Simulation summary

crystal & space group & system & functional & remark & highest phonon wavenumber at q = 0 (without LO–TO splitting) [cm-1] & experiment \\
\hline
A15 V$_{3}$Pb & Pm$\bar{3}$n & - & PET-OMAD-S (machine-learned potential) & without LO-TO splitting & 230 & - \\
TlGaSSe & R3m & - & GGA-PBEsol & without LO-TO splitting & 248 & - \\
CsNa2CuSe2 & P4mm & - & GGA-PBEsol & without LO-TO splitting & 266 & - \\
GaBP$_{2}$ & P3m1 & - & PBE+D3(BJ) & without LO-TO splitting & 712 & - \\
HfSSe & C2/m & - & r²SCAN+rVV10 & without LO-TO splitting & 315 & - \\
c-boron nitride & - & -1% equibiaxial strain in (001) & CHGNet 0.3.0 (machine-learned potential) & without LO-TO splitting & 798 & unstrained BN (zinc blende (cubic), F-43m): highest zone-centre phonon = 1056 cm⁻¹ (Raman scattering) \\
YAlN$_{2}$ & I4$_{1}$/amd & - & GGA-PBEsol & without LO-TO splitting & 634 & - \\
ordered Si$_{0.5}$Ge$_{0.5}$ & R$\bar{3}$m & -0.5% equibiaxial strain in (11$\bar{2}$0) & MACE-MPA-0 (machine-learned potential) & without LO-TO splitting & 408 & Si0.5Ge0.5 (diamond-type random alloy, Fd-3m): highest zone-centre phonon = 490 cm⁻¹ (film, 300 K, Raman scattering) \\
ZrN & F-43m & - & GGA-PBEsol & without LO-TO splitting & 496 & - \\
WPt$_{3}$ & I4/mmm & -2.25% equibiaxial strain in (001) & EAM (force field) & without LO-TO splitting & 154 & - \\
B2 CoFe & Pm-3m & -3.6% biaxial strain in the (001) plane, other dimensions held & MEAM (force field) & without LO-TO splitting & 333 & - \\
Sr3HfSn2S9 & Cmmm & - & PET-OMat-S (machine-learned potential) & without LO-TO splitting & 409 & - \\
NiFe$_{2}$ & Fm$\bar{3}$m & - & PET-OMat-S (machine-learned potential) & without LO-TO splitting & 259 & - \\
VSnS$_{4}$ & Imma & - & MACE-MPA-0 (machine-learned potential) & without LO-TO splitting & 309 & - \\
stannic sulfide & - & two-dimensional crystal, ε = +4% along the shortest lattice translation, zero transverse strain & GGA-PBE & without LO-TO splitting & 330 & - \\
SnTi3S8 & P-4 & - & GFN1-xTB (tight binding) & doubtful: it relaxed to a cell whose proportions differ from the given one's by over 8%; without LO-TO splitting & 463 & - \\
ScLuTa$_{2}$O$_{8}$ & Imm2 & - & SevenNet-0 (machine-learned potential) & without LO-TO splitting & 787 & - \\
wurtzite cadmium monoxide & - & -1% equibiaxial strain in (0001) & GGA-PBEsol & without LO-TO splitting & 450 & unstrained CdO (rocksalt, Fm-3m): highest zone-centre phonon = 262 cm⁻¹ (infrared measurements) \\
Hg6SSe5 & P3m1 & - & Stillinger-Weber (force field) & without LO-TO splitting & 334 & - \\
Al2GaNP2 & P3m1 & at 1.5 GPa & PET-OMAD-S+D3(BJ) (machine-learned potential) & without LO-TO splitting & 695 & - \\
AgAl & Pmmn & +2.4% equibiaxial strain in (010) & EAM (force field) & doubtful: it relaxed to a cell whose proportions differ from the given one's by over 8%; without LO-TO splitting & 253 & - \\
Zn5C2Te & P-62m & - & r²SCAN & without LO-TO splitting & 811 & - \\
WC-type niobium(III) nitride & - & +2% equibiaxial strain in (0001) & GGA-PBEsol & without LO-TO splitting & 524 & - \\
ordered Si$_{0.5}$Sn$_{0.5}$ & P6$_{3}$mc & uniaxial strain ∥ [1$\bar{1}$00]: +2%, transverse dimensions constant & GGA-PBEsol & without LO-TO splitting & 334 & - \\